When NbWS2Te2 (Cm, No. 8) is calculated with r2SCAN+D3(BJ)-ATM, the mean atomic volume is 22.8 A^3/atom. We ran r2SCAN+rVV10 on TaMo3Se8 (Pm, No. 6) and found that its mean atomic volume is 20.9 A^3/atom. We ran HISS on W3OsS4 (P-1) and found that its mean atomic volume is 16.0 A^3/atom. We ran r²SCAN on Pd7In3 (C2/m, No. 12) and found that its mean atomic volume is 16.3 A^3/atom. We ran HSE on InAl4N2P3 (R3m) and found that its mean atomic volume is 17.2 A^3/atom. When HfNi4 (I4/m, No. 87) is calculated with SevenNet-l3i5 (machine-learned potential), the mean atomic volume is 12.6 A^3/atom. When TiIrRh (P2/c, No. 13) is calculated with MACE-MPA-0 (machine-learned potential), the mean atomic volume is 14.6 A^3/atom. We ran PET-OMat-S+D3(BJ) (machine-learned potential) on InGa4P4Sb (Imm2) and found that its mean atomic volume is 22.6 A^3/atom. As measured, CaIn2S4 (Fd-3m) has a volume of 22.33 Å³/atom (diffraction). We ran HSE on CaIn2S4 (I422, No. 97) and found that its mean atomic volume is 24.7 A^3/atom. When SrPtGa (P-6m2, No. 187) is calculated with GGA-PBEsol, the mean atomic volume is 23.5 A^3/atom. When ZrPtNi4 (F-43m, No. 216) is calculated with EAM (force field), the mean atomic volume is 12.7 A^3/atom. We ran r²SCAN on Zr8Cu (I4/mmm, No. 139) and found that its mean atomic volume is 21.9 A^3/atom. When MgZr3Pt2PdIn2 (Amm2, No. 38) is calculated with r²SCAN, the mean atomic volume is 19.3 A^3/atom. When Rb2NaAs (Cmcm, No. 63) is calculated with r²SCAN, the mean atomic volume is 35.9 A^3/atom. When Zn6GeO8 (Fm-3m, No. 225) is calculated with GGA-PBEsol, the mean atomic volume is 10.3 A^3/atom. We ran r²SCAN on Zn2In3 (P4/mbm, No. 127) and found that its mean atomic volume is 21.8 A^3/atom. When TiRhSi (Pnma, No. 62) is calculated with HSE, the mean atomic volume is 14.1 A^3/atom. When Sc3Ag2Ga4 (C2/m, No. 12) is calculated with PET-OMAD-S (machine-learned potential), the mean atomic volume is 17.7 A^3/atom. Measurements on Rb2CuCl2Br2 (Cmce) find a volume of 30.52 Å³/atom (diffraction). When Rb2CuCl2Br2 (Cmce, No. 64) is calculated with r²SCAN, the mean atomic volume is 30.6 A^3/atom. We ran r²SCAN on V3PtRh4 (Amm2) and found that its mean atomic volume is 13.6 A^3/atom. In the lab, Ce2InGe2 (P4/mbm) shows a volume of 25.06 Å³/atom (diffraction). When Ce2InGe2 (P4/mbm, No. 127) is calculated with MACE-MPA-0 (machine-learned potential), the mean atomic volume is 24.5 A^3/atom. We ran r²SCAN on Sc3VIr12 (Im-3m, No. 229) and found that its mean atomic volume is 14.8 A^3/atom. We ran r²SCAN on Mg2AgGaS4 (Fmm2, No. 42) and found that its mean atomic volume is 22.0 A^3/atom. We ran PET-OMat-S (machine-learned potential) on Cs2VF4 (I4/mmm) (remark: not the ground state) and found that its mean atomic volume is 20.2 A^3/atom. When SrSnO2 (Pmmn, No. 59) is calculated with LDA, the mean atomic volume is 19.5 A^3/atom. Experimentally, ZrW2 (Fd-3m) has a volume of 18.36 Å³/atom (diffraction). We ran r²SCAN on ZrW2 (P63/mmc) and found that its mean atomic volume is 18.5 A^3/atom. We ran optB88-vdW on Li2BeSi (Imm2, No. 44) and found that its mean atomic volume is 11.9 A^3/atom. We ran LDA on Cu2Al2S3Te (C2) and found that its mean atomic volume is 19.5 A^3/atom. We ran r2SCAN+rVV10 on Sr5Ca (Pmmn, No. 59) and found that its mean atomic volume is 53.3 A^3/atom. In the lab, LaNbO4 (C2/c) shows a volume of 13.85 Å³/atom (diffraction). When LaNbO4 (Cmc21, No. 36) is calculated with r²SCAN, the mean atomic volume is 13.7 A^3/atom. We ran GGA-PBEsol on ordered Al0.75Ga0.25P0.5As0.5 (I4/mmm, No. 139) and found that its mean atomic volume is 17.2 A^3/atom. When ordered Cd0.5Zn0.5O (C2/m, No. 12) is calculated with GGA-PBEsol, the mean atomic volume is 11.3 A^3/atom.